Crystal & Space group & experiment & Functional & Mean atomic volume [Å³/atom] \\
\hline
Ca2HfTiO6 & R3 & - & r2SCAN meta-GGA & 13 \\
tetragonal La₃₂BTe₂₃ & I4̄ & - & r2SCAN+rVV10 & 31 \\
trigonal Bi₃Li₈Rb₄ & P3̄m1 & - & r2SCAN+rVV10 & 35 \\
Ca4Pb4Mg4W3TeO24 & P1 & - & r2SCAN+rVV10 & 12 \\
orthorhombic NbB & Cmcm & - & r2SCAN meta-GGA & 12 \\
TaNi & Cmcm & - & r2SCAN meta-GGA & 14 \\
HoAlO3 & Pnma & volume 10.17 Å³/atom (diffraction) & r2SCAN meta-GGA & 10 \\
cubic TaAg₃Te₄ & P4̄3m & - & r2SCAN+rVV10 & 32 \\